Computed values

According to AM05, tetragonal Cu$_5$O$_4$PTe [P4/nmm] has an average volume per atom of 12.9 A^3/atom.

According to MACE-MPA-0+D3(BJ) (machine-learned potential), tetragonal Al$_2$Ga$_2$N$_5$Sc [I-4m2] (-0.5% equibiaxial strain in (001)) has an average volume per atom of 11.5 A^3/atom.

At the DFT (r2SCAN) level, TaIr3Al2 [P4/mmm] shows an average volume per atom of 14.2 A^3/atom.

At the rigid-ion Morse (force field) level, tetragonal Al$_2$O$_6$SrZr [P4/mmm] shows an average volume per atom of 10.2 A^3/atom.

At the hybrid DFT (HSE06) level, rhombohedral NaRhS$_2$ [R3m] shows an average volume per atom of 17.8 A^3/atom.

At the DFT-LDA level, hexagonal OS$_3$Sb$_3$ [P6$_3$/m] shows an average volume per atom of 23.2 A^3/atom.

At the LC-ωPBE level, trigonal IKNiO$_6$ [P312] shows an average volume per atom of 14.2 A^3/atom.

At the PET-MAD-S 1.6 (machine-learned potential) level, tetragonal Pb$_3$S$_4$Zn [P4/mmm] shows an average volume per atom of 24.8 A^3/atom.

According to DFT (r2SCAN), tetragonal Gd$_3$HfO [P-4m2] has an average volume per atom of 23.3 A^3/atom.

According to DFT (PBEsol), tetragonal AsTeU [P4/nmm] has an average volume per atom of 23.9 A^3/atom. Measurements on AsTeU (P4/nmm) find a volume of 25.36 Å³/atom (diffraction).

At the PET-OMat-S (machine-learned potential) level, tetragonal In$_4$MnNi$_5$ [P4/mmm] shows an average volume per atom of 14.9 A^3/atom.

According to DFT (r2SCAN), tetragonal Au$_2$S$_4$SnZn [I-42m] has an average volume per atom of 22.6 A^3/atom.

According to CHGNet 0.3.0 (machine-learned potential), monoclinic O$_6$RuSr$_2$Zn [C2/m] has an average volume per atom of 12.7 A^3/atom.

At the DFT (PBEsol) level, Nb3Sb2 [R-3m] (at 4 GPa) shows an average volume per atom of 20.2 A^3/atom.

At the MACE-MPA-0 (machine-learned potential) level, hexagonal Au$_5$Mo [P-62m] (+1% equibiaxial strain in (0001)) shows an average volume per atom of 17.7 A^3/atom.

At the MACE-MPA-0 (machine-learned potential) level, orthorhombic BaS$_3$Sr$_2$ [Immm] shows an average volume per atom of 29.9 A^3/atom.

According to MACE-MPA-0 (machine-learned potential), NaCl-type HgO (at 16 GPa) has an average volume per atom of 13.6 A^3/atom. When HgO (Imm2) at ambient pressure is measured, the volume is 16.13 Å³/atom (diffraction).

At the r2SCAN+rVV10 level, CaCrBr6 [R-3] shows an average volume per atom of 27.9 A^3/atom.

According to hybrid DFT (HSE06), monoclinic O$_4$ScY [Cm] (-1% equibiaxial strain in (001)) has an average volume per atom of 11.6 A^3/atom.

According to DFT (r2SCAN), trigonal AlFeH$_6$Na [P312] (-1.5% equibiaxial strain in (0001)) has an average volume per atom of 8.7 A^3/atom.

At the DFT (PBEsol) level, tetragonal CuGa$_5$Ru$_4$ [P4/mmm] shows an average volume per atom of 13.3 A^3/atom.

At the PET-OMat-S (machine-learned potential) level, Mo4IrRhCo2 [P4/mmm] shows an average volume per atom of 13.9 A^3/atom.

At the DFT (r2SCAN) level, Y2Cu2O5 [P42/m] shows an average volume per atom of 11.8 A^3/atom. In the lab, Y2Cu2O5 (Pna21) shows a volume of 13.05 Å³/atom (diffraction).

According to rev-vdW-DF2, Ni2Te3 [R-3m] (at 4.5 GPa) has an average volume per atom of 20.2 A^3/atom.

At the MACE-MPA-0 (machine-learned potential) level, monoclinic AgNaO$_4$Zn$_3$ [Cm] shows an average volume per atom of 13.5 A^3/atom.

According to DFT-LDA, cubic AgCuYZn [F-43m] has an average volume per atom of 16.9 A^3/atom.

According to PET-MAD-S 1.6 (machine-learned potential), monoclinic Al$_7$As$_3$P$_2$Sb$_2$ [Cm] has an average volume per atom of 23.9 A^3/atom.

According to BEEF-vdW, tetragonal AlZn$_2$Zr$_5$ [I4/mmm] has an average volume per atom of 20.0 A^3/atom.

According to PET-OMAD-S (machine-learned potential), monoclinic AlAu [P2$_1$/m] (+1.5% uniaxial deformation along [001]) (remark: doubtful: it relaxed to a cell whose proportions differ from the given one's by over 8%) has an average volume per atom of 17.0 A^3/atom.

According to DFT (r2SCAN), tetragonal TaW$_5$ [P4/mmm] has an average volume per atom of 16.3 A^3/atom.

According to PET-OMAD-S (machine-learned potential), monoclinic Cs$_2$H$_2$Te [C2/c] (+1% equibiaxial strain in (010)) has an average volume per atom of 33.4 A^3/atom.

At the rev-vdW-DF2 level, Ti4SeS3Te4 [Cm] shows an average volume per atom of 23.1 A^3/atom.